Computed values

| compound | space group | case | theory | remark | result | lab value |
|---|---|---|---|---|---|---|
| Pb2ZrSnO6 | Pmm2, no. 25 | +0.75% [100] uniaxial strain | mBJ | doubtful | hole effective mass (harmonic mean over directions) 1.129 m0 | - |
| CsCl-type PdCu | - | - | GGA-PBE | doubtful | electronic DOS in a window of about ±0.2 eV centered on the Fermi energy 0.692 states/eV per atom | - |
| Sn2BiTaO6 | P4/mmm, no. 123 | at the lattice parameters of Pb2BiTaO6 | GGA-PBEsol | - | computed VBM–CBM gap 0.00 eV | - |
| Hf3Ti2N5 | R-3m, no. 166 | +2% axial strain along [0001] at fixed cross-section | GGA-PBEsol | - | electronic DOS in a window of about ±0.2 eV centered on the Fermi energy 0.395 states/eV per atom; elastic strain energy 5.966 meV/atom; uniaxial stress σ (positive in tension) 9.137 GPa | - |
| lutetium mononitride | Fm-3m, no. 225 | - | r²SCAN | - | a-axis lattice constant 4.750 Å; mass per unit volume 11.71 g/cc; average nearest-neighbour interatomic distance 2.375 Å | a = 4.756 Å (rock salt), density 11.59 g/cm³ (cubic, theoretical density) |
| AlB2-type titanium diboride | P6/mmm, no. 191 | - | r²SCAN | - | electronic DOS in a window of about ±0.2 eV centered on the Fermi energy 0.129 states/eV per atom | - |
| HfTi2Si3 | Cmmm | at 12 GPa | GGA-PBEsol | - | a-axis lattice constant 3.634 Å; cell length b 4.119 Å; c-axis lattice parameter 11.21 Å; mass per unit volume 7.096 g/cc; average nearest-neighbour interatomic distance 2.583 Å; minimum distance from Ti to its nearest neighbors 2.560 Å | - |
| GeSnS3Se | P3m1, no. 156 | -4.5% equibiaxial strain in (0001) | r2SCAN+D3(BJ) | - | atomic volume 20.7 A^3/atom | - |
| GdCuSn | P63mc, no. 186 | +2% [1-100] uniaxial strain | MACE-MPA-0 (machine-learned potential) | - | elastic strain energy 3.102 meV/atom; uniaxial stress σ (positive in tension) 2.209 GPa | - |
| KCuH3 | I4/mcm, no. 140 | +3% equibiaxial strain in (001) | GGA-PBE | - | a-axis lattice constant 6.068 Å; c-axis lattice parameter 6.972 Å; mass per unit volume 2.734 g/cc; average nearest-neighbour interatomic distance 1.856 Å; minimum distance from H to its nearest neighbors 1.572 Å; d_max from H to its first coordination shell 1.743 Å | - |
| VMo3C2 | Pc, no. 7 | -2% equibiaxial strain in (001) | PET-OMAD-S (machine-learned potential) | - | elastic strain energy 14.82 meV/atom; mean in-plane stress (negative in compression) -10.29 GPa | - |
| hcp Mg | P63/mmc | +2.25% uniaxial strain along [11-20] | LAK | - | lowest ω_opt(Γ) (< 0 if imaginary) 132.6 cm⁻¹ | - |
| ZrHf3O8 | Immm, no. 71 | - | SevenNet-0 (machine-learned potential) | - | arithmetic mean of the Voigt and Reuss shear moduli 90.10 GPa; VRH Young's modulus 233.8 GPa; VRH Poisson's ratio 0.297; polycrystalline longitudinal elastic wave velocity v_l 6.205 km s⁻¹; speed of sound (shear waves, polycrystal) 3.332 km s⁻¹; θ_D^el 472.7 K | - |
| wurtzite ZnTe | P63mc | +2.4% biaxial strain in the (0001) plane, other dimensions held | GGA-PBE | doubtful | static dielectric constant κ 12.6 | unstrained ZnTe (F-43m): static permittivity 9.7 |
| AgCuF2 | P4/mmm | - | SevenNet-l3i5 (machine-learned potential) | - | lowest ω_opt(Γ) (< 0 if imaginary) -170.6 cm⁻¹ | - |
| ZrNbN2 | Amm2, no. 38 | - | rev-vdW-DF2 | - | computed VBM–CBM gap 0.00 eV | - |
| Na2GaAlO4 | P-3m1, no. 164 | at the lattice parameters of Cu2GaAlO4 | HSE | - | computed VBM–CBM gap 3.60 eV | - |
| zinc-blende indium bismuthide | - | - | GGA-PBEsol | doubtful: it includes the strain energy of another functional's geometry | relative energy vs. the P4/nmm polymorph 68.84 meV/atom | - |
| Ga2AlP3 | P3m1 | -2% uniaxial strain along [0001] | PET-OMAD-S (machine-learned potential) | - | elastic strain energy 3.650 meV/atom; uniaxial stress σ (positive in tension) -2.859 GPa | - |
| hexagonal tungsten disilicide | - | -4.5% equibiaxial strain in (0001) | MACE-MPA-0+D3(BJ) (machine-learned potential) | without LO-TO splitting | highest phonon wavenumber at q = 0 (without LO–TO splitting) 462 cm⁻¹ | WSi2 (I4/mmm): highest zone-centre phonon 450 cm⁻¹ (film, Raman scattering) |
| NaLi2Te3 | P-62m | - | r2SCAN+D4 | - | electronic DOS in a window of about ±0.4 eV centered on the Fermi energy 0.324 states/eV per atom | - |
| cubic SbNa3 | Fm-3m | - | BLYP | - | hole effective mass (harmonic mean over directions) 0.119 m0 | - |
| LiAlSn2P4 | I-4 | at 3 GPa | GGA-PBE | - | computed VBM–CBM gap 1.26 eV | - |
| face-centered cubic nickel | - | - | DFT-LDA | - | atomic volume 10.0 A^3/atom | volume 10.94 Å³/atom (293 K, diffraction) |